Crystal  Symmetry  Case  Functional  Result  expt.
Fe3Al4Si  P4/mmm  -  r²SCAN with spin-orbit coupling  E_inv (r2SCAN, negative for inverted bands) 0.20 eV  -
Co4Al2O9  P-3c1  -  HSE06  computed minimum direct band gap 3.90 eV  -
BeH3K  P63/mmc, no. 194  -  r2SCAN  E_form -0.23 eV per atom  -
CuNaO2  Cmcm, no. 63  temperature: 300  r²SCAN+U  maximum directional κL at 300 K from the r2SCAN+U phonon Boltzmann transport equation 16.44 W m⁻¹ K⁻¹; average lattice thermal conductivity of the isotopically pure crystal at 300 K (BTE, r2SCAN+U) 8.42 W m⁻¹ K⁻¹; relative weight of four-phonon processes in the scattering of heat-conducting phonons at 300 K (r2SCAN+U Boltzmann transport) 15.8 %; MFP above which phonons contribute half of κL at 300 K from the Boltzmann transport equation with r²SCAN+U 9.1 nm; BTE-calculated LTC along the a axis at 300 K using r2SCAN+U 3.96 W m⁻¹ K⁻¹; b-axis κL at 300 K from the phonon BTE with r2SCAN+U 4.65 W m⁻¹ K⁻¹  -
Cd2PI  Pna21  -  r2SCAN  E_form -0.40 eV per atom  -
Ga2Ge2O7  C2/m, no. 12  -  G0W0 from r²SCAN (with r²SCAN's spin-orbit coupling added)  computed lowest direct G₀W₀ quasiparticle gap including SOC 5.51 eV; lowest direct bandgap relative to the fundamental bandgap (one-shot GW with spin-orbit interaction) 0.17 eV  -
CsKSb  R-3m  -  HSE06  computed band gap 0.78 eV  -
CsF8OP  P21/m, no. 11  -  HSE06  computed minimum direct band gap 6.23 eV  -
TiMoSi4  Cccm  -  PBEsol  average volume per atom 13.5 Å3/atom  -
MoTc6C  P21  -  r2SCAN  net magnetization 0.00 μB per atom  -
Li2N4SiW  I-4, no. 82  (2 1 3) slab  r2SCAN  surface energy per unit area 1.72 J/m2  -
Br5CsSn2  I4/mcm, no. 140  -  r²SCAN+rVV10  computed band gap 2.61 eV  optical gap 3.3 eV (powder, diffuse reflectance)